formula & space group & system & functional & remark & result & measured \\
\hline
Ni2In-type MnCoGe & - & point defect Pd$_\text{Co}$, substituted fraction x = 1/12 & GAM & - & density of states within about 0.4 eV of the Fermi energy 0.653 states/eV per atom; degree of spin polarisation around E$_F$ -36.22 %; total magnetic moment per cell 51.22 μ_B; max. atomic spin moment m$_s$ 3.552 μ_B & - \\
WAl$_5$ & P6$_3$22 & point defect Sb$_\text{W}$, substituted fraction x = 1/8 & LDA & - & density of states within about 0.4 eV of the Fermi energy 0.320 states/eV per atom & - \\
Sr$_8$Sb$_5$Te & I$\bar{4}$ & point defect Ba$_\text{Sr}$ (site 1 of 2), substituted fraction x = 1/16 & r2SCAN & - & density of states within about 0.4 eV of the Fermi energy 0.569 states/eV per atom & - \\
La$_2$Pt$_4$Ga$_3$Al & P$\bar{4}$m2 & point defect Ba$_\text{La}$, substituted fraction x = 1/8 & PBEsol & - & density of states within about 0.4 eV of the Fermi energy 0.666 states/eV per atom & - \\
6R-TaS2 & R3m & Si substituting for S (site 3 of 4), 1 in 16 & r2SCAN+D3(BJ)+SOC & - & density of states within about 0.4 eV of the Fermi energy 0.512 states/eV per atom & - \\
Ti$_2$RhSi$_2$ & P4/mbm & - & LDA & - & density of states within about 0.4 eV of the Fermi energy 0.594 states/eV per atom & - \\
ZrRh3Zn2 & P-3m1 & - & HSE03 & - & density of states within about 0.4 eV of the Fermi energy 0.294 states/eV per atom & - \\
FeAl5 & I4/mcm & neutral Fe vacancy, 24-atom cell & HSE06 & - & density of states within about 0.4 eV of the Fermi energy 0.350 states/eV per atom & - \\
NpS & Fm-3m & - & r2SCAN & - & density of states within about 0.4 eV of the Fermi energy 1.482 states/eV per atom; degree of spin polarisation around E$_F$ 65.61 %; max. atomic spin moment m$_s$ 3.644 μ_B & ordered moment 0.7 μB (for Np) \\
Ta$_4$SiSe$_8$ & F$\bar{4}$3m & - & PBEsol & - & density of states within about 0.4 eV of the Fermi energy 0.566 states/eV per atom & - \\
In$_6$N$_2$P$_3$Sb & Pm & - & HSEsol & - & density of states within about 0.4 eV of the Fermi energy 0.071 states/eV per atom & - \\
ZrGaAl$_2$ & P4/mmm & point defect Hf$_\text{Zr}$, substituted fraction x = 1/8 & MS-B86bl & - & density of states within about 0.4 eV of the Fermi energy 0.434 states/eV per atom & - \\
TaCo$_3$Al$_2$ & P4/mmm & - & LAK & - & density of states within about 0.4 eV of the Fermi energy 0.463 states/eV per atom & - \\
Rh$_3$In$_3$Ga & R$\bar{3}$m & point defect Ag$_\text{In}$, 16.7% Ag substitution & HSE06 & - & density of states within about 0.4 eV of the Fermi energy 0.342 states/eV per atom & - \\
Mg$_2$CoSn & P6$_3$/mmc & point defect In$_\text{Sn}$, substituted fraction x = 1/8 & PBEsol & - & density of states within about 0.4 eV of the Fermi energy 0.679 states/eV per atom & - \\
Ti$_3$Pd$_5$ & P4/mmm & point defect Cd$_\text{Pd}$ (next to 5 Pd and 5 Ti), 5% Cd substitution & PBEsol & - & density of states within about 0.4 eV of the Fermi energy 0.774 states/eV per atom & - \\
A15 niobium-three-tin & - & point defect Na$_\text{Nb}$, substituted fraction x = 1/24 & r2SCAN & - & density of states within about 0.4 eV of the Fermi energy 0.934 states/eV per atom & - \\
LaAg$_2$Zn$_{10}$ & P$\bar{1}$ & - & v2-sregTM & doubtful & density of states within about 0.4 eV of the Fermi energy 0.379 states/eV per atom & - \\
La$_3$Pd$_8$Cu & Cm & neutral point defect Vac$_\text{La}$ (next to 1 Cu, 3 La and 12 Pd), periodic cell with 36 atoms & r2SCAN & - & density of states within about 0.4 eV of the Fermi energy 0.436 states/eV per atom & - \\
PtCu & I4$_1$/amd & neutral point defect Vac$_\text{Pt}$, periodic cell with 32 atoms & HISS & - & density of states within about 0.4 eV of the Fermi energy 0.399 states/eV per atom & - \\
MgIrGe & P$\bar{6}$2m & point defect Al$_\text{Ge}$ (next to 3 Ir and 6 Mg), substituted fraction x = 1/9 & TPSS & - & density of states within about 0.4 eV of the Fermi energy 0.334 states/eV per atom & - \\
YPtAg & P2$_1$/m & - & LDA & - & density of states within about 0.4 eV of the Fermi energy 0.468 states/eV per atom & - \\
SrCuGe & P213 & Au substituting for Cu, 1 in 8 & PBEsol & doubtful: the average over energy may be far from the value at the Fermi level itself, and can even change the other way & density of states within about 0.4 eV of the Fermi energy 0.468 states/eV per atom & - \\
Mg$_2$ScTi$_3$S$_8$ & R$\bar{3}$m & point defect Se$_\text{S}$ (next to 1 Mg and 3 Ti), substituted fraction x = 1/16 & r2SCAN+SOC & doubtful: the average over energy may be far from the value at the Fermi level itself, and can even change the other way & density of states within about 0.4 eV of the Fermi energy 0.638 states/eV per atom & - \\